First-principles data

When Al$_{2}$In$_{3}$P$_{4}$Sb (space group R3m) is calculated with r2SCAN, the cell volume per atom is 25.2 Å³/atom.

When InGa3N4 (space group P-4m2) (+1.5% uniaxial strain along [100]) is calculated with PBEsol on HSE06 bands with spin–orbit coupling, the 300 K electron mobility averaged over x, y and z is 1940 cm²/(V s), the electron mobility parallel to the applied stress at 300 K is 1980 cm²/(V s), the electron mobility μ$_{e}$ at 300 K averaged over directions normal to the stress axis is 1920 cm²/(V s), the hole mobility μ$_{h}$ at 300 K (averaged over directions) is 83.60 cm²/(V s), the 300 K mobility of holes in the loading direction is 22.75 cm²/(V s) and the average hole mobility perpendicular to the stress at 300 K is 114.0 cm²/(V s).

When IrRbSe$_{2}$ (space group R3m) is calculated with MGGAC, the conduction-band effective mass is 0.41 m0.

We ran GAM on AlCo$_{2}$Si$_{3}$ (space group Pn$\bar{3}$m) and found that its speed of sound (longitudinal, polycrystalline) is 7.562 km/s, its aggregate shear-wave velocity V$_{S}$ is 3.755 km/s and its Θ$_{D}$ (elastic) is 537.5 K.

We ran r2SCAN on CuRh$_{5}$ (space group P4/mmm) (at 16 GPa) and found that its lowest ω$_{opt}$(Γ) (< 0 if imaginary) is 103.3 1/cm.

We ran MACE-MPA-0 (machine-learned potential) on C5Si3 (space group Pm) and found that its heat of formation is 0.17 eV/atom.

When Hf$_{2}$SiP$_{3}$ (space group P$\bar{4}$m2) is calculated with WC, the mean density of states in a window of roughly ±0.2 eV centred on E$_{F}$ is 0.257 states/eV per atom.

We ran PBEsol on Cu$_{2}$LiBa (space group R3m) and found that its mean density of states in a window of roughly ±0.2 eV centred on E$_{F}$ is 0.671 states/eV per atom, its mean carrier speed at the Fermi energy is 3.175 10⁵ m/s, its modulus of rigidity (Hill average) is 11.30 GPa, its VRH-averaged elastic modulus E is 30.47 GPa, its elastic stiffness constant C$_{11}$ is 71.25 GPa and its elastic stiffness constant C$_{12}$ is 32.52 GPa.

We ran Stillinger-Weber (force field) on Si-III (+1.2% uniaxial strain along [111]) and found that its cell volume per atom is 17.8 Å³/atom. Experiment gives unstrained Si (Ia-3) a volume of 18.26 Å³/atom (diffraction).

When MgLu2HfO6 (space group R-3) is calculated with r2SCAN, the lowest ω$_{opt}$(Γ) (< 0 if imaginary) is 110.8 1/cm.

When Ta$_{3}$Si$_{4}$ (space group I4/mmm) is calculated with PET-OMat-S (machine-learned potential), the modulus of rigidity (Hill average) is 98.59 GPa, the VRH-averaged elastic modulus E is 248.8 GPa, the elastic stiffness constant C$_{11}$ is 238.4 GPa, the elastic stiffness constant C$_{12}$ is 147.0 GPa, the elastic stiffness constant C$_{13}$ is 117.4 GPa and the elastic stiffness constant C$_{33}$ is 332.4 GPa.

We ran HISS on Zr2VMo2 (space group R-3m) and found that its theoretical VBM–CBM gap is 0.00 eV.

When ZrTi2Cu (space group P4/mmm) is calculated with PBEsol, the elastic stiffness constant C$_{13}$ is 109.2 GPa, the elastic stiffness constant C$_{33}$ is 141.9 GPa, the elastic stiffness constant C$_{44}$ is 70.17 GPa, the Drude ħω_p (rms average over x, y and z) is 3.050 eV, the in-plane Drude plasma frequency is 3.375 eV and the Drude ħω_p (c-axis component) is 2.265 eV.

When ordered Ga$_{0.2}$Al$_{0.8}$N (space group I$\bar{4}$) is calculated with LDA, the hole eff. mass (directional harmonic avg.) is 0.627 m0.

When In$_{3}$Sc$_{2}$YN$_{6}$ (space group P$\bar{3}$m1) is calculated with r2SCAN, the cell volume per atom is 12.5 Å³/atom.

When NbTiN (space group P4/nmm) is calculated with HSEsol, the mean density of states in a window of roughly ±0.4 eV centred on E$_{F}$ is 0.355 states/eV per atom.

We ran HISS+SOC on Cs$_{2}$Ca$_{2}$SbBi (space group P4mm) and found that its Θ$_{D}$ (elastic) is 140.2 K.

When Ca2AuSb (space group I4/mmm) is calculated with SOGGA, the largest normal-mode wavenumber at the simulation cell's Brillouin-zone center is 228.4 1/cm.

When RhCuMo$_{2}$ (space group P4/mmm) is calculated with PBEsol, the direction-averaged ρλ is 6.501 10⁻¹⁶ Ω m², the product of resistivity and electron mean free path in the ab plane is 6.898 10⁻¹⁶ Ω m², the ρλ along the c-axis is 5.830 10⁻¹⁶ Ω m² and the isotropic Poisson ratio (VRH) is 0.337.

When Pt$_{3}$Si$_{2}$ (space group R$\bar{3}$m) (on the lattice of Co3Si2) is calculated with MACE-MPA-0 (machine-learned potential) (remark: without LO-TO splitting), the highest optical phonon frequency at Γ is 693 1/cm.

When CaSb$_{2}$HfO$_{6}$ (space group R3) is calculated with MACE-MPA-0 (machine-learned potential), the elastic stiffness constant C$_{44}$ is 16.38 GPa, the isotropic Poisson ratio (VRH) is 0.284, the speed of sound (longitudinal, polycrystalline) is 3.827 km/s, the aggregate shear-wave velocity V$_{S}$ is 2.100 km/s and the Θ$_{D}$ (elastic) is 271.6 K.

We ran HSE06 on HgIn$_{2}$LaSi (space group I4mm) and found that its mean density of states in a window of roughly ±0.2 eV centred on E$_{F}$ is 0.315 states/eV per atom.

When Sr$_{4}$SiGeO$_{8}$ (space group F222) (+0.75% shear strain between [100] and [001]) is calculated with r2SCAN (remark: without LO-TO splitting), the highest optical phonon frequency at Γ is 884 1/cm.

When Ga2Al2As3Sb (space group Fmm2) is calculated with r2SCAN0, the theoretical E$_{g}$^dir is 2.300 eV.